compound & space group & case & theory & result & experimental value \\
\hline
HfLu2O5 & C2/c & - & DFT (r2SCAN) & bulk modulus 170 GPa & - \\
Hf3S & I-4 & - & r²SCAN+rVV10 & cell volume per atom 18.5 A^3/atom & - \\
Fe3NiLi4O8 & C2 & - & DFT (r2SCAN) & highest magnetic moment on any atom 3.76 μ_B; μ_0M_s 0.00 T; energy gain of the FM state over the most stable alternative spin configuration -120 meV per magnetic atom & - \\
LaLuAl2O6 & R3 & - & DFT (r2SCAN) & cell volume per atom 10.5 A^3/atom & - \\
Hg2Li2O3 & Fmm2 & ISPIN = 1 & DFT (r2SCAN) & E_f -1.13 eV/atom & - \\
Be2CuPt & P2_1 & - & DFT (r2SCAN) & D_calc 10.53 g/cm3; energy above the convex hull of competing phases 87 meV per atom; cohesive energy 4.70 eV/atom; density of states at the Fermi level 0.32 per eV per atom & - \\
D022 vanadium trialuminide & I4/mmm & - & DFT-PBE & E_f -0.28 eV/atom & formation enthalpy -111 kJ/mol (at 298 K, by calorimetry) \\
Zn4Ni4La3 & Immm & - & DFT-PBE & cell volume per atom 18.8 A^3/atom & - \\
iron(II) carbodiimide & P6_3/mmc & - & DFT (r2SCAN) & magnetization M 0.00 μ_B/atom & - \\
TiFeCsO4 & Pna2_1 & - & r²SCAN+U & highest magnetic moment on any atom 3.77 μ_B; μ_0M_s 0.00 T; energy gain of the FM state over the most stable alternative spin configuration -10 meV per magnetic atom & - \\
cadmium zirconate & R3c & - & DFT (r2SCAN) & bulk modulus 177 GPa & - \\
TiAgF6 & P-1 & - & r²SCAN+U & calculated E_gap 1.06 eV & - \\